compound & space group & case & functional & V/N [A^3/atom] & observed \\
\hline
orthorhombic aluminum tetraoxycarbide & #36 & -0.5% biaxial strain in the (001) plane & PBEsol & 12.4 & unstrained Al4CO4 (Cmc21): volume 12.46 Å³/atom (diffraction) \\